Calculated properties

PBE predicts that Co₁₅Au₄Sb [P4/mmm] has a cell parameter a of 3.706 angstrom and a cell length c of 18.57 angstrom. Measurements on SbO2 (C2/c) find a = 12.057, b = 4.835, c = 5.384 Å (single crystal, single-crystal X-ray diffraction, on the paper's own axes). Measurements on SbO2 (cervantite, Pna21) find a density of 6.64 g/cm³ (synthetic). PBEsol gives β-SbO₂ [C2/c] a cell parameter a of 12.05 angstrom, a b-axis lattice constant of 4.874 angstrom, a cell length c of 5.396 angstrom, a crystal density of 6.671 g/cm³, a nearest-neighbor distance averaged over all atoms of 2.008 angstrom and a conventional unit-cell parameter β of 104.9 °. Experiment gives HfSiO4 (hafnon, I41/amd) a density of 6.97 g/cm³ (calculated from X-ray cell, synthetic). PBEsol predicts that HfSiO₄ [F4̄3m] has a cell parameter a of 8.200 angstrom, a crystal density of 3.259 g/cm³, a nearest-neighbor distance averaged over all atoms of 1.677 angstrom, a shortest center-to-vertex distance in the O coordination polyhedron of 1.628 angstrom and a maximum first-shell O–neighbour separation r_max of 1.628 angstrom. PBE+D3(BJ) gives WSSe [Cm] a cell parameter a of 25.59 angstrom, a b-axis lattice constant of 3.217 angstrom, a cell length c of 5.568 angstrom, a crystal density of 8.757 g/cm³, a nearest-neighbor distance averaged over all atoms of 2.450 angstrom and a conventional unit-cell parameter β of 102.6 °. PBE+D3(BJ) gives ordered NbW₀.₅Mo₀.₅S₄ [P3m1] a cell parameter a of 3.223 angstrom, a cell length c of 23.97 angstrom, a crystal density of 5.561 g/cm³ and a nearest-neighbor distance averaged over all atoms of 2.433 angstrom. Experiment gives ThSb2 (P4/nmm) a = 4.34, c = 9.15 Å (C38). PBEsol gives ThSb₂ [P4/nmm] a cell parameter a of 4.366 angstrom, a cell length c of 8.999 angstrom, a crystal density of 9.208 g/cm³, a nearest-neighbor distance averaged over all atoms of 3.150 angstrom, a shortest center-to-vertex distance in the Sb coordination polyhedron of 3.087 angstrom and a maximum first-shell Sb–neighbour separation r_max of 3.317 angstrom. PBEsol predicts that Al₂B₂N₃Sb [P3m1] (at 5 GPa) has a cell parameter a of 3.084 angstrom, a cell length c of 10.45 angstrom, a crystal density of 4.615 g/cm³, a nearest-neighbor distance averaged over all atoms of 1.724 angstrom, a shortest center-to-vertex distance in the Al coordination polyhedron of 1.874 angstrom and a maximum first-shell Al–neighbour separation r_max of 1.883 angstrom. In experiments on Ni3Sn2S2 (R-3m) at ambient pressure, a = 5.471, c = 13.209 Å (powder neutron diffraction at room temperature). In experiments on Ni3Sn2S2 (rhombohedral, R-3m) at ambient pressure, the density is 6.97 g/cm³ (calculated from X-ray cell). PBEsol predicts that shandite-type Ni3Sn2S2 [R-3m] (at 10 GPa) has a cell parameter a of 5.226 angstrom, a cell length c of 12.80 angstrom, a crystal density of 7.857 g/cm³, a nearest-neighbor distance averaged over all atoms of 2.285 angstrom, a shortest center-to-vertex distance in the S coordination polyhedron of 2.154 angstrom and a maximum first-shell S–neighbour separation r_max of 2.154 angstrom. rev-vdW-DF2 gives TiReSe4 [P-6m2] a cell parameter a of 3.429 angstrom, a cell length c of 12.41 angstrom, a crystal density of 7.227 g/cm³ and a nearest-neighbor distance averaged over all atoms of 2.546 angstrom. PBEsol gives RuCoSi4 [R-3m] (at 4 GPa) a cell parameter a of 3.750 angstrom, a cell length c of 39.36 angstrom, a crystal density of 5.659 g/cm³, a nearest-neighbor distance averaged over all atoms of 2.314 angstrom, a shortest center-to-vertex distance in the Ru coordination polyhedron of 2.403 angstrom and a maximum first-shell Ru–neighbour separation r_max of 2.496 angstrom. PBE+D3(BJ) predicts that Sc2Bi2As3I3 [C2/m] has a cell parameter a of 19.34 angstrom, a b-axis lattice constant of 3.990 angstrom, a cell length c of 7.560 angstrom, a crystal density of 6.366 g/cm³, a nearest-neighbor distance averaged over all atoms of 2.799 angstrom and a conventional unit-cell parameter β of 95.25 °. PBEsol gives AgGa3 [P63/mmc] a cell parameter a of 5.773 angstrom, a cell length c of 4.871 angstrom, a crystal density of 7.489 g/cm³ and a nearest-neighbor distance averaged over all atoms of 2.884 angstrom. PBEsol predicts that Ge₂Sb₂SeTe₄ [Cm] has a cell parameter a of 13.15 angstrom, a b-axis lattice constant of 5.937 angstrom, a cell length c of 9.347 angstrom, a crystal density of 6.246 g/cm³, a nearest-neighbor distance averaged over all atoms of 2.795 angstrom and a conventional unit-cell parameter β of 134.5 °. PBEsol gives WMoSi4 [C2/m] (-1.5% biaxial strain in the (001) plane) a cell parameter a of 8.324 angstrom, a b-axis lattice constant of 3.150 angstrom, a cell length c of 6.425 angstrom, a crystal density of 8.327 g/cm³, a nearest-neighbor distance averaged over all atoms of 2.566 angstrom and a shortest center-to-vertex distance in the Mo coordination polyhedron of 2.575 angstrom. r2SCAN predicts that Ge₂Sb₂Se₅ [Cm] (-0.8% biaxial strain in the (010) plane) has a cell parameter a of 12.61 angstrom, a b-axis lattice constant of 5.709 angstrom, a cell length c of 8.902 angstrom, a crystal density of 5.508 g/cm³, a nearest-neighbor distance averaged over all atoms of 2.613 angstrom and a shortest center-to-vertex distance in the Ge coordination polyhedron of 2.535 angstrom. r2SCAN gives ordered Cd₀.₅Zn₀.₅O [Cmmm] a cell parameter a of 7.909 angstrom, a b-axis lattice constant of 8.749 angstrom, a cell length c of 3.396 angstrom, a crystal density of 5.930 g/cm³ and a nearest-neighbor distance averaged over all atoms of 2.024 angstrom.